Hg₆SSe₂Te₃ [Pmm2]
functional: N12
B_0: 42 GPa

beta-PbO [Pbcm], +1.2% biaxial strain parallel to (100)
functional: hybrid DFT (HSE06)
calculated direct band gap: 3.249 eV
experiment: unstrained PbO (P4/nmm): smallest direct gap 2.84 eV (300 K, optical absorption)

UIrGa5 [P4/mmm], +1.5% uniaxial strain along [100]
functional: DFT (r2SCAN)
lattice parameter c: 6.640 Å
theoretical density: 10.33 g/cc
mean nearest-neighbor separation: 2.657 Å
smallest first-neighbour distance of uranium: 2.924 Å
maximum distance from U to its first-shell neighbors: 3.320 Å
average Poisson strain: -0.279 %
experiment: unstrained UIrGa5 (P4/mmm): a = 4.317, c = 6.745 Å

ScCuAl₄Ge₂ [R-3m], +2.4% [0001]/[11-20] shear strain
functional: DFT (r2SCAN)
mean nearest-neighbor separation: 2.508 Å
smallest first-neighbour distance of aluminum: 2.434 Å
maximum distance from Al to its first-shell neighbors: 2.946 Å

LiIrSi2O6 [R3]
functional: hybrid DFT (HSE06)
lowest ω_opt(Γ) (< 0 if imaginary): 260.7 cm⁻¹

ZnGe₂O₅ [C2/c]
functional: DFT (r2SCAN)
a-axis lattice constant: 7.229 Å
unit-cell edge length b: 8.133 Å
lattice parameter c: 7.081 Å
theoretical density: 5.322 g/cc
mean nearest-neighbor separation: 1.801 Å
lattice parameter β (conventional cell): 119.4 °

BaHfP2O8 [P-3m1]
functional: DFT (PBEsol)
calculated direct band gap: 4.553 eV

tetragonal CaTiO₃ perovskite
functional: revTPSS
remark: doubtful: it includes the strain energy of another functional's geometry
E − E(Pnma): 16.07 meV per atom

Ir₂HgGa [P4₂/mmc]
functional: LAK
calculated bandgap: 0.00 eV

AgTeS2 [Pmn21], at 3 GPa
functional: hybrid DFT (HSE06)
average volume per atom: 22.7 Å³ per atom

Ta₃AgAu [Cm]
functional: EAM (force field)
remark: doubtful: it relaxed to a cell whose proportions differ from the given one's by over 8%
average volume per atom: 18.2 Å³ per atom

VFe₂Pd₆ [Fmmm]
functional: DFT (PBEsol)
remark: doubtful
average volume per atom: 13.7 Å³ per atom

Y₂AgCd [P4/mmm], +3.6% biaxial strain parallel to (001)
functional: mBEEF
average volume per atom: 26.1 Å³ per atom

AgCo₄Ni₃ [C2/m]
functional: SevenNet-l3i5 (machine-learned potential)
lowest ω_opt(Γ) (< 0 if imaginary): 69.43 cm⁻¹

ScGaWO₆ [P-31c]
functional: DFT (PBEsol)
E_f: -2.49 eV/atom

CrMn2Pt [Fm-3m]
functional: DFT (r2SCAN)
calculated bandgap: 0.00 eV